Compound & Symmetry & Case & expt. & Method & Remark & Cell volume per atom [Å³/atom] \\
\hline
monoclinic PtS$_3$Se$_3$Sn$_2$ & Cm, no. 8 & at 3 GPa & - & vdW-DF2 & - & 24 \\
TiSn3S3Se5 & P3m1 & - & - & rVV10 & - & 25 \\
Ge3Si7 & Imm2 & -0.5% uniaxial strain along [010] & - & SevenNet-l3i5 (machine-learned potential) & - & 21 \\
tetragonal AsGa$_3$P$_2$ & I$\bar{4}$m2, no. 119 & - & - & DFT (PBEsol) & - & 21 \\
rhombohedral CdGaSbSe & R3m, no. 160 & - & - & PET-OMAD-S (machine-learned potential) & - & 28 \\
In3Al2As4Sb & Imm2 & - & - & HISS+SOC & - & 27 \\
LN-type O$_3$TiZn & - & - & - & SevenNet-l3i5 (machine-learned potential) & - & 11 \\
wurtzite BeSe & - & - & - & DFT (r2SCAN) & - & 17 \\
tetragonal Cu$_3$Sc$_3$Se$_8$Si & P$\bar{4}$, no. 81 & - & - & optPBE-vdW & - & 25 \\
tetragonal CuFePd$_2$ & P4/mmm, no. 123 & -1.5% uniaxial strain along [001] & - & optPBE-vdW & - & 14 \\
monoclinic S$_2$SeTeZn$_4$ & Cm, no. 8 & - & - & DFT (r2SCAN) & - & 23 \\
tetragonal Ag$_4$BrCl$_3$ & I$\bar{4}$2m, no. 121 & - & - & DFT (r2SCAN) & - & 28 \\
trigonal AlAs$_3$Ga$_2$ & P3m1, no. 156 & +1.2% biaxial strain in the (0001) plane & - & DFT (r2SCAN) & - & 23 \\
In3AlSb4 & Pm & - & - & PET-OMat-S+D3(BJ) (machine-learned potential) & - & 33 \\
orthorhombic B$_2$Ga$_2$Ta$_3$ & Immm, no. 71 & - & - & PET-OMAD-S (machine-learned potential) & - & 13 \\
V2Pd8NiRu & C2/m & +2.4% uniaxial strain along [010] & - & hybrid DFT (HSE06) & - & 14 \\
La4CuIn3 & Pmm2 & - & - & MACE-MPA-0 (machine-learned potential) & - & 31 \\
SrCuAs & P-6m2 & - & - & DFT (r2SCAN) & - & 22 \\
TaIr & P4/mmm & - & TaIr (Pmma): volume 15.47 Å³/atom (diffraction) & PBEsol+SOC & - & 16 \\
orthorhombic Ge$_4$Rh$_4$ScTi & Cmmm, no. 65 & - & - & hybrid DFT (HSE06) & - & 16 \\
orthorhombic tridymite (SiO2) & C2221 & -1% uniaxial strain along [001] & unstrained SiO2 (C2221): volume 15.08 Å³/atom (diffraction) & DFT-LDA & - & 15 \\
orthorhombic Ag$_5$Co & Cmmm, no. 65 & - & - & PET-OMat-S (machine-learned potential) & not the ground state & 17 \\
rhombohedral Cs$_2$K$_2$Sb$_2$Zn & R$\bar{3}$m, no. 166 & - & - & SevenNet-0 (machine-learned potential) & - & 50 \\
tetragonal AgHfPd & P4/nmm, no. 129 & - & - & DFT (PBEsol) & - & 17 \\